DFT results

According to PBE+D3(BJ), GeSiC2 [P-6m2, no. 187] (under an applied pressure of 8 GPa) (remark: doubtful) has a lattice constant c of 6.022 Å.
According to DFT-LDA, the Ti-Ag-In compound Ti2AgIn [P4mm, no. 99] ([100] axis strained uniaxially by +1%) has a lattice constant c of 6.401 Å, a theoretical density of 7.789 g/cm^3, a mean NN distance of 2.770 Å, a shortest Ti–X distance (X in the first shell) of 2.715 Å, a longest Ti–neighbour distance in the first coordination sphere of 3.367 Å and an average transverse strain of -0.666 %.
According to DFT-LDA, the Fe-Co-Pt compound Fe2Co2Pt [I4mm, no. 107] (remark: doubtful) has a lattice constant c of 15.72 Å.
At the DFT (PBEsol) level, the indium gallium oxide InGaO3 [R3c, no. 161] (-1% equibiaxial strain in (10-10)) shows a lattice constant c of 13.67 Å, a theoretical density of 7.064 g/cm^3, a mean NN distance of 1.971 Å, a shortest In–X distance (X in the first shell) of 2.103 Å, a longest In–neighbour distance in the first coordination sphere of 2.265 Å and a strain along the (10-10) plane normal of 0.852 %.
At the rVV10 level, WMoSe2Te2 [P3m1, no. 156] (+0.75% equibiaxial strain in (0001)) (remark: doubtful) shows a lattice constant c of 27.32 Å.
At the DFT (PBEsol) level, the lanthanum manganese ruthenium silicide LaMnRuSi2 [I-4m2, no. 119] ([100] axis strained uniaxially by +1.5%) shows a lattice constant c of 10.30 Å, a theoretical density of 6.787 g/cm^3, a mean NN distance of 2.547 Å, a shortest Si–X distance (X in the first shell) of 2.390 Å, a longest Si–neighbour distance in the first coordination sphere of 2.630 Å and an average transverse strain of -0.515 %.
At the DFT (PBEsol) level, Fe6CoPdNi2 [P4mm] (-1.5% uniaxial strain along [100]) shows a lattice constant c of 16.68 Å, a theoretical density of 9.006 g/cm^3, a mean NN distance of 2.461 Å, a shortest Co–X distance (X in the first shell) of 2.392 Å, a longest Co–neighbour distance in the first coordination sphere of 2.626 Å and an average transverse strain of 0.605 %.
According to DFT (PBEsol), In7Te10 [R32] (-2.4% biaxial strain in the (11-20) plane) has a lattice constant c of 18.42 Å, a theoretical density of 5.904 g/cm^3, a mean NN distance of 2.771 Å, a shortest In–X distance (X in the first shell) of 2.732 Å, a longest In–neighbour distance in the first coordination sphere of 2.867 Å and a strain along the (11-20) plane normal of 2.069 %. In the lab, unstrained In7Te10 (R32) shows a = 14.873, c = 18.91 Å (diffraction).